Simulation summary

- Pt5Se9Te (Cm, No. 8), two-dimensional structure, 2 monolayers: BEEF-vdW (remark: doubtful) valence band maximum below the vacuum level 5.3 eV
- Zn2Ni3La, thin film exposing the (110) face, ca. 12 Å thick, in the ordered crystal's own setting, outermost Ni sites occupied by Pt: HSE06 work function 3.8 eV
- SrZnO2 (Pna21), (100) surface, 9.4 Å film: HISS calculated minimum direct band gap 3.911 eV; vs lab value: SrZnO2 (Pnma): band gap 3.95 eV (nanostructure, optical absorption edge)
- In2Ag2GeO6 (C2/m, No. 12), (110) facet, d_slab = 9.4 Å: r2SCAN valence band maximum below the vacuum level 5.0 eV
- Ti5Si3 (I4/mcm), neutral Ti vacancy (14-fold site), 32-atom cell, Si-rich: PET-OMAD-S (machine-learned potential) defect formation energy 1.6 eV
- Co6Fe5Si (Immm, No. 71), (001) facet, d_slab = 5.9 Å: r2SCAN net magnetization 2.0 μB per atom
- Mg3Ge2 (P43212): r2SCAN-L DOS within ~0.4 eV of E_F 0.283 states/eV per atom
- RbK2NbO4 (I-42m): SevenNet-l3i5 (machine-learned potential) minimum optical phonon frequency ω_min at the Γ point (imaginary modes negative) 63.85 cm^-1
- Cu11Sb3 (Pm), neutral Cu-on-Sb antisite (site 1 of 3), 28-atom cell, Cu-rich: PBEsol defect formation energy 0.3 eV
- Ga2Cu9Sc (C2/m, No. 12), Ga-site Hg, substituted fraction x = 1/6: r2SCAN lattice constant a 8.429 Å, unit-cell edge length b 4.872 Å, unit-cell parameter c 8.342 Å, mean dopant–neighbour distance over the 16 closest atoms 2.934 Å, relative change in mean atomic volume 1.014 %
- MoWSnS6 (Cm, No. 8): HSE06+D3(BJ) calculated bandgap energy 0.9 eV
- 1T-VSe2 (P-3m1), Sn substituting for Se, 1 in 18: r2SCAN+D3(BJ) (remark: doubtful: it includes the strain energy of another functional's geometry) substitutional energy 1.3 eV
- NiAs-type barium oxide, Ba-site Lu, doped with 12.5% lutetium: HSE06 calculated E_gap (HOMO-LUMO) 0.000 eV
- GaLa3Si (P21/m, No. 11): PBEsol lattice constant a 6.875 Å, unit-cell edge length b 4.857 Å, unit-cell parameter c 7.800 Å, calculated density 6.560 g/cm³, average nearest-neighbour interatomic distance 2.917 Å, β (conventional cell) 90.01 °
- Au6InSb (P-6m2): PBEsol elastic stiffness c33 166.1 GPa, elastic stiffness c44 24.24 GPa, highest Gamma-point phonon wavenumber of the calculated cell 142.9 cm^-1, Poisson's ratio from the Hill-averaged bulk and shear moduli 0.460, speed of sound (longitudinal, polycrystalline) 3.021 km/s, transverse acoustic velocity v_T in polycrystalline form 0.827 km/s
- Zn2AgPd8 (C2/m, No. 12), (100) facet, d_slab = 13.1 Å: PBEsol work function 4.8 eV